DFT results

At the LDA level, PbCd2SeTe2 [Imm2] (at a pressure of 4 GPa) shows an atomic volume of 32.2 Å³/atom.

At the PBE level, diamond (carbon) (uniaxially strained by -1% along [001]) shows an atomic volume of 5.6 Å³/atom. As measured, unstrained C (Fd-3m) has a volume of 5.67 Å³/atom (313 K, diffraction).

According to r2SCAN, Cd3ZnTe4 [Cmmm] has an atomic volume of 27.6 Å³/atom.

At the MACE-MPA-0 (machine-learned potential) level, Ce2Sb [I4/mmm] shows an atomic volume of 29.3 Å³/atom. In experiments on it, the volume is 30.65 Å³/atom (293 K, diffraction).

At the r2SCAN+rVV10 level, 1T-tantalum diselenide (-2% (0001) biaxial strain) shows an atomic volume of 21.6 Å³/atom. As measured, unstrained TaSe2 (P63/mmc) has a volume of 21.67 Å³/atom (diffraction).

According to MACE-MPA-0 (machine-learned potential), KLaHf2O6 [Amm2] has an atomic volume of 14.1 Å³/atom.

At the MACE-MPA-0 (machine-learned potential) level, Li4MoCrO8 [Amm2] (-2.4% uniaxial strain along [010]) shows an atomic volume of 11.7 Å³/atom.

At the PBE level, Pd3Ga [Pm-3m] shows an atomic volume of 15.1 Å³/atom.

According to PBEsol, InGa2AlAs4 [P-4m2] (uniaxially strained by -1.2% along [100]) has an atomic volume of 23.9 Å³/atom.

At the modified Tersoff (force field) level, 4H-silicon (+2% (11-20) biaxial strain) shows an atomic volume of 20.6 Å³/atom. As measured, unstrained Si (Fd-3m) has a volume of 20.02 Å³/atom (300 K, diffraction).

According to PET-OMat-S (machine-learned potential), ZrNb3Si2Ge2 [Pmm2] (remark: doubtful: it relaxed to a cell whose proportions differ from the given one's by over 8%) has an atomic volume of 17.3 Å³/atom.

According to vdW-DF-cx, K2NiF4-type dicalcium silicate (-1% (110) biaxial strain) has an atomic volume of 10.6 Å³/atom. In the lab, unstrained Ca2SiO4 (P21/c) shows a volume of 12.37 Å³/atom (diffraction).

At the r2SCAN level, TiWC [P3m1] (+1% biaxial strain in the (10-10) plane) shows an atomic volume of 12.7 Å³/atom.

At the RPBE level, SnSiGe2 [P-4m2] shows an atomic volume of 26.5 Å³/atom.

According to LDA, Li2AgPd [Fm-3m] has an atomic volume of 13.0 Å³/atom.

At the PBE+U level, Ni2NbAsO7 [Cm] shows an atomic volume of 13.0 Å³/atom.